Simulation summary

We ran EAM (force field) on Co2Al5 (space group P63/mmc) (+1.6% biaxial strain in the (11-20) plane) (remark: doubtful: the cells may differ in a second way, such as a distortion that only some of them made, so their differences needn't come from the stated change) and found that its volume is 13.5 Å³ per atom. When unstrained Co2Al5 (P63/mmc) is measured, the volume is 13.67 Å³/atom (diffraction).

We ran GGA-PBEsol on tetragonal V5MoSi2 (space group P-4m2) and found that its N(E) within ~0.2 eV of EF is 1.236 states/eV per atom.

We ran rev-vdW-DF2 on monoclinic HfTa2Pt2S10 (space group C2/m) and found that its volume is 19.9 Å³ per atom.

We ran r²SCAN on monoclinic Mg2CdPbSeTe3 (space group Pm) and found that its hole effective mass (harmonic mean over directions) is 0.702 m0.

We ran vdW-DF3-opt2 on tetragonal Rb2PbBr2I2 (space group I4/mmm) and found that its elastic stiffness c13 is 6.01 GPa, its elastic stiffness c33 is 27.98 GPa, its elastic stiffness c44 is 1.82 GPa, its ν (Hill average) is 0.344, its vL (polycrystal) is 2.318 km/s and its transverse sound velocity vt of the polycrystalline aggregate is 1.129 km/s.

When orthorhombic CuAlTe2 (space group Pmn21) is calculated with GGA-PBEsol, the bulk modulus B is 55 GPa.

When tetragonal TaNbAu8Ag2 (space group P4/mmm) (uniaxial strain ε = +0.75% along [001]) is calculated with r²SCAN, the unit-cell edge length a is 2.906 angstrom, the unit-cell parameter c is 24.84 angstrom, the mass density is 16.35 g/cm³, the mean nearest-neighbour distance is 2.889 angstrom, the shortest Ta–X distance (X in the first shell) is 2.866 angstrom and the longest Ta bond length in the first coordination shell is 2.906 angstrom.

When monoclinic PtNb2S6 (space group C2/m) (+1.2% isotropic strain within the (001) plane) is calculated with r2SCAN+D3(BJ), the computed E_gap is 0.00 eV.

When hexagonal Y3Mn2In3 (space group P-62m) is calculated with PBEsol+DMFT, the computed E_gap is 0.00 eV.

When K2CaH4 (space group I4/mmm) is calculated with GGA-PBEsol, the effective mass of electrons is 0.92 m0.

We ran B3LYP on rhombohedral LuSiO (space group R-3m) and found that its volume is 16.8 Å³ per atom.

We ran HSE12 on rhombohedral La2NiAlO6 (space group R-3) and found that its maximum spin magnetic moment on a single atom is 1.281 μ_B.

When monoclinic C6H8Cl2N2Ni (space group P2/c) is calculated with HSE06 (remark: doubtful), the hole effective mass (harmonic mean over directions) is 2.655 m0.

We ran HSE06 on V2GaC (space group P63/mmc) (+2.4% biaxial strain in the (10-10) plane) and found that its N(E) within ~0.2 eV of EF is 0.429 states/eV per atom, its strain energy per atom is 17.20 meV atom⁻¹ and its average in-plane normal stress (+ tensile, − compressive) is 9.352 GPa.

When NaGaCl3Br (space group Cc) is calculated with MACE-MPA-0 (machine-learned potential) (remark: doubtful: it relaxed to a cell whose proportions differ from the given one's by over 8%), the volume is 34.2 Å³ per atom.

When trigonal SrFe2S6 (space group P-31m) is calculated with GGA-PBEsol, the N(E) within ~0.2 eV of EF is 0.450 states/eV per atom.

We ran HSE12s on monoclinic BaC2 (space group C2/c) and found that its volume is 23.1 Å³ per atom.

We ran r²SCAN on rhombohedral BaSrF2 (space group R-3m) and found that its mass density is 3.851 g/cm³, its mean nearest-neighbour distance is 2.507 angstrom, its unit-cell edge length a is 4.442 angstrom, its unit-cell parameter c is 19.91 angstrom and its average distance from the Sr site to its 2 nearest neighbors is 2.440 angstrom.

We ran GGA-PBEsol on tetragonal BaCa3S4 (space group P4/mmm) and found that its volume is 25.2 Å³ per atom.

When orthorhombic Mo2Ni3Au3 (space group Pmmn) is calculated with GGA-PBEsol, the computed E_gap is 0.00 eV.

When hexagonal GeSe (space group P63/mmc) (+1.2% isotropic strain within the (10-10) plane) is calculated with HISS, the N(E) within ~0.2 eV of EF is 0.032 states/eV per atom, the strain energy per atom is 2.174 meV atom⁻¹ and the average in-plane normal stress (+ tensile, − compressive) is 1.301 GPa.

When tetragonal BaPbCu2Se2F2 (space group P4mm) is calculated with r²SCAN, the effective mass of electrons is 0.27 m0.

When Ti3Fe2Pd (space group P4/mmm) is calculated with EAM (force field), the isotropic shear modulus μ (Hill approximation) is 38.84 GPa, the isotropic Young's modulus in the Voigt–Reuss–Hill (VRH) scheme is 106.5 GPa, the elastic stiffness c11 is 165.4 GPa, the elastic stiffness c12 is 117.0 GPa, the elastic stiffness c13 is 131.9 GPa and the elastic stiffness c33 is 140.6 GPa.

We ran LDA on Ta8In (space group I4/mmm) and found that its N(E) within ~0.2 eV of EF is 0.935 states/eV per atom.

When tetragonal Ca2Pd3AgGa4 (space group P-4m2) (+1% isotropic strain within the (001) plane) is calculated with r²SCAN, the volume is 19.2 Å³ per atom.

We ran MACE-MPA-0 (machine-learned potential) on monoclinic Sn5GeSi4 (space group Cm) and found that its volume is 27.5 Å³ per atom.

When monoclinic C8H20Cl4Se2Sn (space group P21/c) (under 2 GPa) is calculated with r2SCAN+D3(BJ), the volume is 10.4 Å³ per atom. Experimentally, C8H20Cl4Se2Sn (P21/c) at ambient pressure has a volume of 11.92 Å³/atom (120 K, diffraction).

When MnAuLi (space group I4mm) is calculated with PET-OMat-S (machine-learned potential), the ΔHf is -0.14 eV per atom.

We ran r²SCAN on monoclinic SrCaIrGaO6 (space group Cm) (uniaxial strain ε = -1% along [001]) (remark: doubtful: two programs disagree under PBEsol) and found that its N(E) within ~0.2 eV of EF is 0.357 states/eV per atom and its spin polarization P close to the Fermi level is -98.56 %.

When triclinic C14H12O8S4 (space group P-1) (uniaxial strain ε = -0.5% along [001]) is calculated with r2SCAN+D4, the effective mass of electrons is 3.15 m0.

When orthorhombic PdCoCu4 (space group Pmmm) is calculated with WC, the N(E) within ~0.2 eV of EF is 0.819 states/eV per atom, the spin polarization P close to the Fermi level is -56.60 % and the maximum spin magnetic moment on a single atom is 1.585 μ_B.

When Cu2MnGeS4 (space group I-42m) is calculated with optB86b-vdW, the net magnetic moment μ is 0.63 μB per atom.